Simulation summary

At the PBEsol level, As2 Co1 Zr6 (P-62m, #189) shows a shear modulus of 71 GPa and a Young's modulus of 182 GPa.
At the r2SCAN+U level, Mg3 Mn1 O4 (C2/m, #12) shows a shear modulus of 112 GPa and a Young's modulus of 274 GPa.
According to r2SCAN+rVV10, Bi1 Br4 Li1 (P2/c, #13) has a net moment of 0.00 μB per atom.
According to the study of adsorption in HSE06+D4 (starting from r2SCAN's structures), the (001) surface of Ti3N2 (Immm) has an adsorption energy of O by HSE06+D4 of -3.13 eV.
At the r2SCAN+rVV10 level, Br1 Cu1 Se3 (Pmna, #53) shows a net moment of 0.00 μB per atom.
According to r2SCAN+rVV10, rock-salt GdSb has a volume of 30.3 Å³ per atom. In the lab, it shows a volume of 30.04 Å³/atom (diffraction).
At the r2SCAN level, the ordered Hf0.75Ti0.25O2 (-112) surface (P-1, #2) shows an ionization potential of 7.14 eV.
At the r2SCAN+rVV10 level, In1 Nd2 Te1 (R-3m, #166) shows a density of 6.90 g/cm³, an energy above competing phases of 85 meV/atom and a states at Fermi level of 0.46 per eV per atom.
At the r2SCAN level, Mn1 Pt15 Se16 (Fmm2, #42) shows a shear modulus of 24 GPa and a Young's modulus of 66 GPa.
At the r2SCAN+U level, Zn3Ni3(AsO4)4 (P21/c) shows a largest atomic moment of 1.70 μB, a magnetisation of 0.00 T and a lead of parallel spins over the best other order of -2 meV per magnetic atom.
According to the study of a defect in HSE06 (with r2SCAN's lattice and size correction), V(S) in Ga2 Ge1 S1 (I-42d, #122) has a defect's donor level by HSE06, below the conduction-band bottom of 1.03 eV, a defect's acceptor level by HSE06, above the valence-band top of 1.10 eV and a defect's deepest level by HSE06, from the nearer band edge of 0.52 eV.
According to r2SCAN, Al1 Ca4 Cu3 (Cm, #8) has a mean energy of a set of vacancies of 0.87 eV.
At the PBEsol level, the Si4 Ti5 (031) surface (Pnma, #62) shows a work function of 4.19 eV.
According to r2SCAN+rVV10, the ordered Mg0.4Cd0.6Se (100) surface (Cmc21, #36) has a surface energy of 0.50 J/m².
At the HSE06+D3 level, Br3 I4 Ta3 Te1 (P3m1, #156) (NSP calculation) shows a calculated band gap of 1.24 eV.
At the r2SCAN level, Gd1 Hg1 (Pm-3m, #221) shows a volume of 26.0 Å³ per atom. Measurements on it find a volume of 25.72 Å³/atom (diffraction).
According to r2SCAN+rVV10, a neutral Bi vacancy in YBiTe3 (R3m) (Bi-rich) has a defect formation energy of 2.35 eV.
At the r2SCAN+rVV10 level, Li1 Pd1 Sn2 (Fm-3m, #225) shows a net moment of 0.00 μB per atom.
At the r2SCAN+rVV10 level, Cs2SnTe4 (Pnma) shows a density of 5.09 g/cm³, an energy above competing phases of -9 meV/atom and a cohesive energy of 2.90 eV/atom. Experiment gives Cs2SnTe4 (orthorhombic) a density of 5.04 g/cm³ (single crystal, calculated from lattice parameters, X-ray).
According to r2SCAN, Pd2 Zn1 (I4/mmm, #139) has a bulk modulus of 167 GPa.
At the r2SCAN level, the Ca1 Hf1 Ir2 (311) surface (Fm-3m, #225) shows a surface energy of 1.67 J/m².
At the r2SCAN level, the Al1 Cu4 Sc1 (201) surface (Cmmm, #65) shows a work function of 4.26 eV.
According to r2SCAN, Mn1 Pa1 Si2 (Pnma, #62) has an energy of the cheapest swap of two unlike atoms of 1.75 eV.
According to r2SCAN, LiPdSb (P63/mmc) has an energy of formation of -0.58 eV per atom.